Calculated properties

AgInSe2 in R-3m, #166, Bi substituting for Se (Bi_Se), 12.5% Bi | HSE12 | DOS near E_F (about ±0.4 eV): 0.247 states/eV per atom
MgPb3SnS5 in R3m, (11-20) surface, 4.0 Å film | SCAN | valence band maximum below the vacuum level: 5.07 eV
Th2S3-type Ti2O3 | HSE06 | lattice constant a: 7.770 Å | b: 2.819 Å | c-axis lattice parameter: 8.114 Å [measured: a = 7.824, b = 2.85, c = 8.121 Å (powder, synchrotron X-ray diffraction, on the paper's own axes)]
LiHAlPO5 in P-1, #2, Pb substituting for Al (Pb_Al) (site 1 of 2), 1 in 4 | r2SCAN+rVV10 | net spin magnetic moment per cell: 1 Bohr magnetons | largest local magnetic moment (spin contribution): 0.232 Bohr magnetons
ScCuOS in P4/nmm, #129, (100) surface plane, 12.6 Å film | r²SCAN (remark: doubtful: it includes the strain energy of another functional's geometry) | γ_surf: 0.97 J m⁻²
YRuIn3 in Pm-3m, neutral In interstitial, 30-atom cell, from the pure elements | HSE06 (remark: doubtful: it includes the strain energy of another functional's geometry) | formation energy: 2.92 eV
MgHf2C in R-3m, (11-20) surface, 9.8 Å film | TM | DOS near E_F (about ±0.2 eV): 0.733 states/eV per atom
InAl3P4 in R3m, #160, neutral In-on-P antisite defect (In_P) (site 1 of 4), 32-atom cell | LAK (remark: doubtful) | net spin magnetic moment per cell: 0.222 Bohr magnetons | largest local magnetic moment (spin contribution): 0.045 Bohr magnetons
RuNi2Ga3 in P4/mmm, #123, Mn substituting for Ni (Mn_Ni), 1 in 8 | PBEsol | DOS near E_F (about ±0.4 eV): 0.456 states/eV per atom | spin polarization near the Fermi level: -4.71 % | net spin magnetic moment per cell: 2.184 Bohr magnetons | largest local magnetic moment (spin contribution): 2.394 Bohr magnetons
ZnAl2O4 spinel, Pb substituting for Zn (Pb_Zn), 1 in 4 | MS0 (remark: doubtful: it includes the strain energy of another functional's geometry) | substitution energy E_sub: 4.02 eV
YPd2Si2 in I4/mmm, #139 | MS-PBEl (remark: doubtful: it includes the strain energy of another functional's geometry) | E_f: -0.97 eV/atom
Tl2RuCl2Br4 in C2/m, (110) surface, 11.3 Å film | r²SCAN | theoretical band gap: 0.17 eV
Sc2Se2Te in Cm | HSE06 | theoretical band gap: 1.07 eV
RhCo3 in R-3m, #166, Ni substituting for Co (Ni_Co) (site 4 of 4), 16.7% Ni | PBEsol | lattice constant a: 2.547 Å | c-axis lattice parameter: 48.81 Å | mean dopant–neighbour distance over the 12 closest atoms: 2.564 Å | ΔV_atom/V_atom: -0.127 %
TaNb4Cu4Si4 in I4/m, #87, neutral Cu vacancy (V_Cu), 26-atom cell | HSE12s | DOS near E_F (about ±0.4 eV): 0.277 states/eV per atom
ScMn2C2 in Fddd, #70 | r²SCAN | E_f: -0.29 eV/atom
Be4B in P4/nmm, #129 | HSE06 | DOS near E_F (about ±0.2 eV): 0.076 states/eV per atom
IrSnSe4 in C2/m, #12, 2D slab, 4 layers | optB86b-vdW | work function Φ: 5.82 eV
Zn3CdSTe3 in R3m | PBE0 (remark: doubtful: it includes the strain energy of another functional's geometry) | energy relative to the composition-weighted average of Cd4STe3 and Zn4STe3 in their P-43m forms: 10.21 meV per atom
InSbS3 in Cm | r2SCAN+D3(BJ)-ATM | volume per atom: 23.6 A^3/atom
AuAl in Pnma, (100) surface, 9.3 Å film | LDA (remark: doubtful) | DOS near E_F (about ±0.2 eV): 0.409 states/eV per atom
Sn4Ge9Si3 in P1, #1, Ga substituting for Ge (Ga_Ge) (site 7 of 9), 1 in 18 | HSE06 | theoretical ε(lowest unoccupied) − ε(highest occupied): 0.000 eV
MgZnGa in C2/m, #12, (110) surface plane, 11.1 Å film | HSE06 (remark: doubtful: it includes the strain energy of another functional's geometry) | γ_surf: 0.92 J m⁻²
Mo2S2SeTe, Sb substituting for S (site 1 of 2) in a sheet, 1 in 12 | HSE06 (remark: doubtful: the k-mesh, or the interpolation on it, may be too coarse) | work function Φ: 5.15 eV
Cs2PbGeBr6 in I4/mmm, #139, Cl substituting for Br (Cl_Br), 1 in 18 | PBEsol | substitution energy E_sub: -0.22 eV
DyTi2Ga4 in I4/mmm, #139 | EV93 | total magnetic moment per atom: 0.64 μ_B/atom
Mg4Ir2GeSi in P-6m2, #187, Sb substituting for Ge (Sb_Ge), 1 in 4 | r2SCAN+SOC | DOS near E_F (about ±0.4 eV): 0.249 states/eV per atom
4H-Ge, (10-11) surface plane, 7.6 Å film, hydrogen-capped | PBEsol | valence band maximum below the vacuum level: 4.56 eV
GdH3 in P-3c1, #165 | PBEsol+U | DOS near E_F (about ±0.4 eV): 0.017 states/eV per atom | largest local magnetic moment (spin contribution): 6.861 Bohr magnetons
BaGaAl in P4/nmm, #129, Hg substituting for Ga (Hg_Ga), 1 in 8 | r²SCAN (remark: doubtful: the k-mesh, or the interpolation on it, may be too coarse) | lattice constant a: 4.533 Å | c-axis lattice parameter: 8.222 Å | ΔV_atom/V_atom: 0.692 %
LaAgO in P4/nmm, #129, Au substituting for Ag (Au_Ag), 1 in 8 | PBEsol | substitution energy E_sub: -0.70 eV
In6As5Sb in P-1, #2, Se substituting for As (Se_As) (site 2 of 3), 1 in 10 | r²SCAN | substitution energy E_sub: -1.04 eV